Computed values

Sr₃Zn₂Ga₃ (space group Cmcm, no. 63) | r2SCAN | volumetric mass density: 4.93 g/cm³ | E_hull (compound itself excluded from the hull): 28 meV atom⁻¹ | cohesive energy per atom: 2.52 eV/atom | DOS(EF): 0.60 per eV per atom
CuMg₂AlTe₄ (space group I4̄2m, no. 121) | r2SCAN+rVV10 | magnetic moment per atom: 0.0 μB/atom
HfTaN (space group P3m1, no. 156), spin-orbit: if heavy | the bands' velocities (r2SCAN, with PBEsol's spin-orbit correction) | ħω_p (r²SCAN): 3.35 eV
Y₂Zr₂N₃ (space group R3̄m, no. 166), spin-orbit: if heavy | anisotropic Eliashberg theory in r2SCAN | anisotropic Migdal–Eliashberg critical temperature Tc (r²SCAN, SOC-corrected where applicable): 6.1 K
yttrium tetraboride (space group P4/mbm, no. 127) | r2SCAN | magnetic moment per atom: 0.0 μB/atom
Rb₄MgCl₆ (space group R3̄c, no. 167) | r2SCAN+rVV10 | incompressibility: 20 GPa
SnV3O9 (space group P-1) | r2SCAN+U | volumetric mass density: 3.81 g/cm³ | E_hull (compound itself excluded from the hull): 27 meV atom⁻¹
Cu₂InBSe₄ (space group I4̄, no. 82) | r2SCAN+rVV10 | effective mass of electrons: 0.13 m_0
Bi₂Ga₂Te₅ (space group P3̄m1, no. 164) | r2SCAN | ⟨ε2^inter⟩ (λ = 800–2500 nm): 27.0 | mean absorption cross section per unit volume of a small sphere in water at wavelengths from 700 to 1350 nm: 2.4 μm² per μm³ | mean absorption cross section per unit volume of a small sphere in water at wavelengths from 400 to 700 nm: 9.0 μm² per μm³
C40 NbSi2 (space group P6222) | r2SCAN, from the Fermi surface | average Drude plasma frequency: 3.44 eV [expt.: plasma energy = 2.3 eV (Drude fit to optical constants)]
caesium ruthenate (space group Pnma, no. 62) | r2SCAN | magnetic moment per atom: 0.0 μB/atom
NiMn₂V₃(PO₄)₆ (space group R3, no. 146) | r2SCAN+U | modulus of elasticity in shear: 57 GPa | modulus of elasticity in tension: 149 GPa